DFT results

## triclinic C<sub>14</sub>H<sub>18</sub>Br<sub>2</sub>At<sub>2</sub>N<sub>2</sub> (space group P-1, triclinic), [100] axis strained uniaxially by +0.75%
GGA-PBEsol results
remark: doubtful: the cell isn't fully relaxed
m<sub>e</sub>*: 3.28 m_0

## monoclinic Ag<sub>3</sub>AuZn (space group C2/c, monoclinic)
r²SCAN results
DOS within ~0.2 eV of E<sub>F</sub>: 0.281 states/eV per atom

## SrMg2Ag (space group Cmcm)
r²SCAN results
reflectance at 589 nm: 59.38 %
real part of the complex refractive index at 589 nm: 2.312
absorption index k at 589 nm: 3.434
real part of the complex refractive index at 193 nm: 0.666
absorption index k at 193 nm: 1.231

## orthorhombic BiTaO<sub>4</sub>
LDA results
remark: doubtful: it includes the strain energy of another functional's geometry
E<sub>f</sub>: -2.56 eV atom⁻¹

## cubic NiZnAs (space group F-43m, cubic)
HSE results
E<sub>f</sub>: -0.30 eV atom⁻¹

## tetragonal HfTiNi<sub>2</sub>Cu<sub>2</sub>In<sub>2</sub> (space group I-4, tetragonal)
GGA-PBEsol results
DOS within ~0.4 eV of E<sub>F</sub>: 0.569 states/eV per atom

## orthorhombic SnClI (space group Pnma, orthorhombic)
optB88-vdW results
cell volume per atom: 30.2 Å3/atom

## rhombohedral NaRhS<sub>2</sub> (space group R3m, rhombohedral)
PET-OMAD-S (machine-learned potential) results
E<sub>f</sub>: -0.79 eV atom⁻¹

## hexagonal MnSiN<sub>2</sub> (space group P6<sub>3</sub>/mmc, hexagonal), at the lattice parameters of MnCN<sub>2</sub>
rMS-RPBEl results
remark: doubtful
spin polarization around the Fermi energy: 25.31 %

## orthorhombic CO<sub>2</sub> (space group Pnma, orthorhombic)
mBJ results
remark: doubtful
m<sub>e</sub>*: 4.21 m_0

## tetragonal Nb<sub>5</sub>Te<sub>4</sub> (space group I4/m, tetragonal), biaxial ε<sub>∥</sub> = +1%, (001) plane
r²SCAN results
ε<sub>zz</sub> (z normal to the (001) plane): -0.947 %

## Pd2B (space group Pnnm), +1.5% biaxial strain in the (001) plane
r²SCAN results
cell parameter a: 4.791 Å
lattice parameter b: 5.209 Å
c lattice constant: 3.105 Å
density ρ: 9.586 g cm⁻³
average distance from each atom to its closest neighbor: 2.109 Å
smallest first-neighbour distance of palladium: 2.109 Å
measured: Pd2B (Pnnm): a = 4.692, b = 5.127, c = 3.11 Å (diffraction, on the paper's own axes); unstrained Pd2B (orthorhombic, Pnnm): density = 9.93 g/cm³ (theoretical density)

## PX-phase PbTiO3 (space group I4/m), at 5 GPa
r²SCAN results
calculated E<sub>gap</sub>: 2.47 eV

## orthorhombic MnMoPtNi (space group Pmmm, orthorhombic), at the lattice parameters of VMoPtNi
WC results
remark: doubtful
magnetic moment: 0.29 μB/atom

## tetragonal Mg<sub>4</sub>In<sub>3</sub>Sn (space group P4/mmm, tetragonal)
LDA (VWN) results
remark: doubtful
DOS within ~0.2 eV of E<sub>F</sub>: 0.419 states/eV per atom

## monoclinic Sr<sub>2</sub>TeSeV<sub>4</sub>O<sub>16</sub> (space group C2/m, monoclinic), [100] axis strained uniaxially by +1.5%
HSE results
calculated minimum direct band gap: 2.561 eV